Calculated properties

BeSc2Te4 [Fd-3m] / r2SCAN+rVV10 / mean atomic volume 27.6 Å³ per atom
trigonal Cl1 H1 In2 N2 [P-3m1, trigonal] / HSE06+D3 / mean atomic volume 14.7 Å³ per atom
tetragonal Hf1 P1 Se1 [P4/nmm, tetragonal] / r²SCAN / mean atomic volume 20.1 Å³ per atom
Ba2YInO3 [P4/nmm] / r²SCAN / mean atomic volume 23.0 Å³ per atom
CsSc3Zr2N6 [P-3m1] / r²SCAN / mean atomic volume 13.5 Å³ per atom
trigonal Cu1 Mg31 O72 V15 W1 [P3, trigonal] / r²SCAN / mean atomic volume 10.0 Å³ per atom
trigonal La1 Li3 Sb2 [P-3m1, trigonal] / r²SCAN / mean atomic volume 23.2 Å³ per atom
cubic Be3 Hg1 Te4 [P-43m, cubic] / r2SCAN+rVV10 / mean atomic volume 25.3 Å³ per atom
tetragonal Ir3 Na1 Si3 Y1 [P4/nmm, tetragonal] / r²SCAN / mean atomic volume 17.3 Å³ per atom
orthorhombic Co1 Zr3 [Pnma, orthorhombic] / BEEF-vdW / mean atomic volume 20.2 Å³ per atom; vs observed: Co1 Zr3 (Cmcm): volume = 19.83 Å³/atom (diffraction)
Ti2CN [P4/mmm] / r²SCAN / mean atomic volume 9.8 Å³ per atom
orthorhombic Ag2 F4 O2 Te1 [Pbcn, orthorhombic] / r²SCAN / mean atomic volume 15.1 Å³ per atom
tetragonal Ce1 O4 Th1 [I41/amd, tetragonal] / HSE06 / mean atomic volume 13.8 Å³ per atom
Li5Ga4Al11O10N10 [Pmc21] / HSEsol / mean atomic volume 10.2 Å³ per atom
Mg5Al3 [P63/mcm] / r²SCAN / mean atomic volume 20.6 Å³ per atom
orthorhombic K2 Se5 Th2 [Cmc21, orthorhombic] / r²SCAN / mean atomic volume 33.9 Å³ per atom